## Ga2AlN3 in Cmc21, No. 36
LDA results
remark: doubtful: it includes the strain energy of another functional's geometry
formation energy: -1.0 eV per atom

## alpha-Ta2C in P-3m1, No. 164, -1.5% biaxial strain in the (10-10) plane
v2-sregTM results
remark: doubtful
⟨vF⟩: 4.237 10⁵ m/s

## AlCoRhMn in F-43m, No. 216
SevenNet-0 (machine-learned potential) results
formation energy: -0.5 eV per atom

## AlSiO3 in P-31m, No. 162, +2% uniaxial strain along [1-100]
HSE06+BSE results
remark: doubtful: the reference from which the result counts may be unsound
lowest direct exciton binding energy: 1.129 eV

## Ga3AlTeSe3 in P3m1, +1% biaxial strain in the (0001) plane
HSE06+D3 results
volume: 27 Å³/atom

## Cd2PtPd2O8 in C2/m, No. 12
MACE-MPA-0 (machine-learned potential) results
G_VRH: 31.47 GPa
Young's modulus (Voigt–Reuss–Hill average): 85.29 GPa
Poisson's ratio (Voigt–Reuss–Hill average): 0.355
longitudinal acoustic velocity (polycrystalline average): 4.372 km s⁻¹
polycrystalline transverse sound velocity: 2.073 km s⁻¹
elastic Debye temperature θD: 293.3 K

## In3As2Sb in Immm, No. 71, +3% biaxial strain in the (001) plane
r2SCAN results
electronic density of states near the Fermi level (within about 0.2 eV): 0.564 states/eV per atom
strain energy per atom: 12.60 meV atom⁻¹
average in-plane normal stress (+ tensile, − compressive): 2.585 GPa

## Ni4Sr2Si3 in I-4m2, No. 119, on the lattice of Sr2Pt4Si3
r2SCAN results
remark: doubtful
electronic density of states near the Fermi level (within about 0.2 eV): 0.595 states/eV per atom

## ZnO in R3m, No. 160, -3% biaxial strain in the (10-10) plane
r2SCAN results
volume: 12 Å³/atom
lab value: unstrained ZnO (P63mc): volume 11.90 Å³/atom (293 K, diffraction)

## VHf2B6 in P6/mmm, No. 191
PBEsol results
calculated electronic band gap: 0.0 eV

## CsBrF2 in R-3m, No. 166
RPA@r2SCAN results
formation energy: -1.9 eV per atom

## Al7Ag2Y3 in R-3m, No. 166
PET-MAD-S 1.6 (machine-learned potential) results
G_VRH: 49.42 GPa
Young's modulus (Voigt–Reuss–Hill average): 122.7 GPa
elastic stiffness c11: 141.7 GPa
elastic stiffness c12: 39.04 GPa
elastic stiffness c13: 52.21 GPa
elastic stiffness c33: 143.9 GPa